Calculated properties

Q: What does HSE12 give for Li2CdSiS2Se2 (Cc)?
A: The calculated E<sub>g</sub>^dir is 3.397 eV.

Measurements on SiO2 (P42/mnm) find an optical gap of 8.75 eV (single crystal, 290 K, optical absorption threshold).
Task: estimate the PBEsol result for low cristobalite (silicon(IV) oxide).
Answer: calculated E<sub>g</sub>^dir 5.552 eV

Task: estimate the HSEsol result for iodotrifluoromethane (CIF<sub>3</sub>) (Cmc2<sub>1</sub>, #36) (under biaxial strain of -1.5% in the (010) plane).
Answer: calculated E<sub>g</sub>^dir 4.596 eV

Task: estimate the HSE06 result for MgAuCl<sub>3</sub> (R-3, #148) (same cell size and shape as MgAgCl<sub>3</sub>).
Answer: calculated E<sub>g</sub>^dir 3.720 eV

Task: estimate the LDA result for C<sub>3</sub>H<sub>3</sub>N<sub>7</sub>O<sub>3</sub> (P-1, #2).
Answer: calculated E<sub>g</sub>^dir 3.076 eV

Task: estimate the mBJ result for Ruddlesden-Popper distrontium titanate (under biaxial strain of +1.5% in the (001) plane).
Answer: calculated E<sub>g</sub>^dir 3.128 eV

Task: estimate the LDA result for Ba<sub>2</sub>Y<sub>2</sub>O<sub>5</sub> (C2/m, #12) (same cell size and shape as Ba<sub>2</sub>Sc<sub>2</sub>O<sub>5</sub>).
Answer: calculated E<sub>g</sub>^dir 3.381 eV

When unstrained WO3 (P21/c) is measured, the smallest direct gap is 3.5 eV (direct optical gap, photoelectrochemical).
Q: What does DD-RSH-CAM+SOC give for monoclinic WO3 (P21/c) (+1% biaxial strain in the (010) plane)?
A: The calculated E<sub>g</sub>^dir is 3.254 eV.

Task: estimate the PBE0 result for Li<sub>2</sub>Ba<sub>2</sub>AsBi (P-6m2, #187).
Answer: calculated E<sub>g</sub>^dir 1.812 eV

Q: What does evGW0@PBEsol give for W<sub>2</sub>Mo<sub>2</sub>SeTe<sub>7</sub> (P3m1, #156)?
A: The calculated E<sub>g</sub>^dir is 0.760 eV.

Task: estimate the HSE06 result for Li<sub>2</sub>CuSbS<sub>4</sub> (Pc, #7).
Answer: calculated E<sub>g</sub>^dir 2.149 eV

Q: What does HSE06+D3(BJ) give for HfZrTi<sub>2</sub>S<sub>4</sub>Se<sub>4</sub> (C2/m, #12) (external pressure of 1 GPa)?
A: The calculated E<sub>g</sub>^dir is 0.217 eV.

Q: What does B3PW91 give for C<sub>4</sub>Cl<sub>4</sub>S<sub>3</sub> (P-1, #2) (external pressure of 1 GPa)?
A: The calculated E<sub>g</sub>^dir is 3.557 eV.

Task: estimate the r2SCAN+D3(BJ) result for AlBiS (C2/m).
Answer: calculated E<sub>g</sub>^dir 0.970 eV

Q: What does DD-RSH-CAM give for C<sub>7</sub>H<sub>7</sub>BrN<sub>2</sub>S (P-1, #2) (external pressure of 2 GPa)?
A: The calculated E<sub>g</sub>^dir is 5.615 eV.

When unstrained MgGeO3 (Pbca) is measured, the optical gap is 5.68 eV (polycrystal, 295 K, diffuse reflectance).
Q: What does PBEsol give for magnesium metagermanate (MgGeO<sub>3</sub>) (P4mm, #99) (same cell size and shape as MgTiO<sub>3</sub>)?
A: The calculated E<sub>g</sub>^dir is 0.733 eV.